PBEsol gives TaNbMo [P3m1] (remark: without LO-TO splitting) a maximum zone-center phonon frequency (no LO-TO splitting) of 212 cm-1.
revPBE gives gamma-titanium aluminide [P4/mmm] (remark: without LO-TO splitting) a maximum zone-center phonon frequency (no LO-TO splitting) of 302 cm-1.
vdW-DF-cx predicts that NiAs-type SnCu (P = 6 GPa) (remark: without LO-TO splitting) has a maximum zone-center phonon frequency (no LO-TO splitting) of 269 cm-1.
PET-OMat-S (machine-learned potential) predicts that PbZn2S2Se [I-4m2] (remark: without LO-TO splitting) has a maximum zone-center phonon frequency (no LO-TO splitting) of 276 cm-1.
PBEsol predicts that hcp cadmium (P = 4 GPa) (remark: without LO-TO splitting) has a maximum zone-center phonon frequency (no LO-TO splitting) of 135 cm-1.
PBEsol gives BeH2 [P3121] (remark: without LO-TO splitting) a maximum zone-center phonon frequency (no LO-TO splitting) of 2039 cm-1.
LDA gives delafossite copper indium oxide (P = 1.5 GPa) (remark: without LO-TO splitting) a maximum zone-center phonon frequency (no LO-TO splitting) of 695 cm-1. When CuInO2 (3-layer polytype, R-3m) at ambient pressure is measured, the highest zone-centre phonon is 678 cm⁻¹ (powder, Raman).
PBEsol gives YAlN2 [P3m1] (remark: without LO-TO splitting) a maximum zone-center phonon frequency (no LO-TO splitting) of 705 cm-1.
PBEsol predicts that B1 sodium fluoride (+2% [111] uniaxial strain) (remark: without LO-TO splitting) has a maximum zone-center phonon frequency (no LO-TO splitting) of 240 cm-1. Experiment gives unstrained NaF (Fm-3m) a highest zone-centre phonon of 250.5 cm⁻¹.
PET-OMAD-S (machine-learned potential) gives L10 NiCu (remark: without LO-TO splitting) a maximum zone-center phonon frequency (no LO-TO splitting) of 286 cm-1.
PET-OMAD-S (machine-learned potential) predicts that WMo [P4/nmm] (remark: without LO-TO splitting) has a maximum zone-center phonon frequency (no LO-TO splitting) of 233 cm-1.
PBEsol predicts that ordered Hf0.25Zr0.75N [P4/mmm] (remark: without LO-TO splitting) has a maximum zone-center phonon frequency (no LO-TO splitting) of 532 cm-1.
r²SCAN gives ZrMoNb2N4 [P-6m2] (remark: without LO-TO splitting) a maximum zone-center phonon frequency (no LO-TO splitting) of 640 cm-1.
PBEsol gives L11 PtAg (remark: without LO-TO splitting) a maximum zone-center phonon frequency (no LO-TO splitting) of 190 cm-1.
LDA predicts that ScCuSn [F-43m] (remark: without LO-TO splitting) has a maximum zone-center phonon frequency (no LO-TO splitting) of 241 cm-1.
PET-OMAD-S (machine-learned potential) predicts that GaInN2 [I-42d] (remark: without LO-TO splitting) has a maximum zone-center phonon frequency (no LO-TO splitting) of 625 cm-1.